DFT results

Hf6Zn4CdSi [Cmmm] by PET-MAD-S 1.6 (machine-learned potential) (remark: without LO-TO splitting) => top zone-centre optical mode 325 cm^-1
C7H16F3NO3S [P-1], at 1 GPa by HSE06+D3 => cell volume per atom 8.7 A^3/atom; vs experimental value: C7H16F3NO3S (P-1) at ambient pressure: volume 10.01 Å³/atom (173 K, diffraction)
OsSn2 [Fmmm] by SevenNet-0 (machine-learned potential) => cell volume per atom 20.4 A^3/atom
β-tin(II) selenide by M06-SX => computed bandgap energy 0.72 eV; vs experimental value: SnSe (orthorhombic Pnma layered): band gap 0.86 eV (300 K, earlier reports)
Zr4FeNiBi2 [Pm] by MACE-MPA-0 (machine-learned potential) => frequency of the lowest Γ-point optical mode (negative values denote imaginary frequencies) 58.19 cm^-1
HfZr2Ge2 [P3m1] by MACE-MPA-0 (machine-learned potential) (remark: without LO-TO splitting) => top zone-centre optical mode 240 cm^-1
MgGaSiN3 [Cc], +1% equibiaxial strain in (001) by SevenNet-l3i5 (machine-learned potential) => cell volume per atom 11.3 A^3/atom
Zr3W2 [I4/mmm], [001] axis strained uniaxially by +0.8% by DFT-HSE06 => cell volume per atom 20.1 A^3/atom
Ba2RuN2 [I4/mmm] by DFT-PBEsol => cell volume per atom 21.8 A^3/atom
Ca3YNP2 [Immm], using the Ca3LaNP2 cell parameters by DFT-r2SCAN => mean nearest-neighbour distance 2.584 Å, average distance from the Y site to its 2 nearest neighbors 2.398 Å
Ta3Y2S6 [R32], using the Ta3In2S6 cell parameters by DFT-PBEsol => D(E) averaged from about 0.4 eV below to about 0.4 eV above EF 0.564 states/eV per atom
Pb3ZrTiRuO9 [Amm2] by HISS => magnetic moment 0.13 μ_B/atom
Sc3CoPt2 [P4/mmm], under 4 GPa pressure by PBEsol+SOC => computed bandgap energy 0.00 eV
lanthanum yttriate (LaYO3) [P-6m2], -1.6% equibiaxial strain in (0001) by DFT-PBEsol => me* 0.52 m_0
Ni3GeSe4 [Amm2] by DFT-HSE06 => D(E) averaged from about 0.4 eV below to about 0.4 eV above EF 0.563 states/eV per atom
Cs2MnF2Br4 [I4/mmm] by DFT-PBEsol => enthalpy of formation -1.77 eV atom⁻¹
Sn2H2Cl4 [P21/c], under 1 GPa pressure by TM (remark: doubtful) => me* 1.35 m_0
Pb7Si2C3 [P3m1] by PET-OMAD-S (machine-learned potential) => cell volume per atom 22.6 A^3/atom
α-manganese sulphate by DFT-r2SCAN => a 5.286 Å, cell length b 8.059 Å, lattice constant c 6.796 Å, theoretical density 3.464 g/cm^3, mean nearest-neighbour distance 1.580 Å, minimum distance from O to its nearest neighbors 1.462 Å; vs experimental value: a = 5.267, b = 8.046, c = 6.848 Å (diffraction, on the paper's own axes), density 3.46 g/cm³ (α, X-ray density, from lattice constants)
TiMo15 [Pm-3m] by DFT-PBEsol => polycrystalline shear modulus in the Voigt-Reuss-Hill approximation 125.8 GPa, VRH Young's modulus 326.9 GPa, elastic modulus C11 490.2 GPa, elastic modulus C12 162.9 GPa, elastic modulus C44 105.4 GPa, Voigt-Reuss-Hill Poisson ratio ν_VRH 0.300
SrMgYTaO6 [F-43m] by rMS-RPBEl => cell volume per atom 12.6 A^3/atom
Cd2SnO3 [P-3m1] by optPBE-vdW => D(E) averaged from about 0.2 eV below to about 0.2 eV above EF 0.143 states/eV per atom
CaSc2O4 [Pnma], +5.4% shear strain between [100] and [010] by DFT-r2SCAN => mean nearest-neighbour distance 2.132 Å, minimum distance from Sc to its nearest neighbors 2.059 Å, maximum first-shell bond length around scandium 2.188 Å
TaW7 [I4/mmm] by DFT-PBEsol => frequency of the lowest Γ-point optical mode (negative values denote imaginary frequencies) 130.0 cm^-1
RbAg2TlSe2 [P-3m1], P-3m1 ordering, 25% unlike pairs by PET-MAD-S 1.6 (machine-learned potential) => cell volume per atom 27.9 A^3/atom
UGeSe [I4/mmm], +1% uniaxial strain along [001] by PET-OMat-S (machine-learned potential) => cell volume per atom 21.7 A^3/atom; vs experimental value: unstrained UGeSe (I4/mmm): volume 21.87 Å³/atom (diffraction)
Ga2AlN2Sb [P63mc], under 0.5 GPa pressure by r²SCAN+D3(BJ) (remark: doubtful) => D(E) averaged from about 0.4 eV below to about 0.4 eV above EF 0.180 states/eV per atom
Si3C2Sn [P3m1], +1.5% equibiaxial strain in (0001) by BEEF-vdW => D(E) averaged from about 0.4 eV below to about 0.4 eV above EF 0.102 states/eV per atom, E(ε) − E(0) 5.614 meV per atom, average in-plane stress (tensile positive) 3.762 GPa
LaNi2In [Amm2] by MS-PBEl => D(E) averaged from about 0.2 eV below to about 0.2 eV above EF 0.463 states/eV per atom, average electron speed at the Fermi level 3.587 10⁵ m/s
SrAg2SnS3Se [P1], [010] axis strained uniaxially by +0.75% by DFT-PBEsol => E(ε) − E(0) 0.120 meV per atom, uniaxial stress (+ tensile, − compressive) 0.244 GPa
Sr3Ca3Si10 [C2] by DFT-r2SCAN => mean first-shell distance ⟨R⟩ for the Si site 3.038 Å
Ag2AuSn [P3m1], on the lattice of Ag2CuSn by DFT (LDA) (remark: doubtful) => average electron speed at the Fermi level 10.31 10⁵ m/s